Ca(NH3)(H5BN)2 (P21/c): theory against experiment

### Volume
| source | value | notes |
|---|---|---|
| expt. | 8.99 Å³/atom | 298 K, diffraction |
| r²SCAN+rVV10 | 8.17 Å³/atom | calculated |